LuRbO2 (R-3m); PBE; mean atomic volume 17 Å³ per atom [experiment: volume = 15.98 Å³/atom (diffraction)]
CuGeTeCl (P3m1); r2SCAN; formation enthalpy -0.3 eV per atom